Calculated properties

Zn3Cu4 (Immm, no. 71) / PBEsol / elastic Debye temperature θD: 324.7 K
PtBi2 (platinum dibismuthide) (C2/m, no. 12) / rev-vdW-DF2 / DOS near EF (about ±0.2 eV): 0.384 states/eV per atom
WO2 (tungsten dioxide) (C2/c, no. 15) / RPA@r²SCAN / heat of formation: -1.82 eV per atom [experiment: WO2 (P21/c): formation enthalpy -589.6 kJ/mol (298 K, Kubaschewski thermochemical tables)]
MnSrBaO4 (I4mm, no. 107) / PBEsol+SOC / magnetization M: 0.00 Bohr magnetons per atom
MgBi2O6 (P-31m) / LDA / theoretical direct band gap: 0.355 eV [experiment: MgBi2O6 (trirutile, P42/mnm): band gap 1.61 eV]
CsHBr2 (I4/mcm, no. 140) / r2SCAN / mean atomic volume: 35.0 Å3/atom
AgAsSe (P2_1/m, no. 11) / HSE06 / theoretical energy band gap: 0.00 eV
SnPt6Ta (P4/mmm, no. 123) / PBEsol / mean atomic volume: 15.8 Å3/atom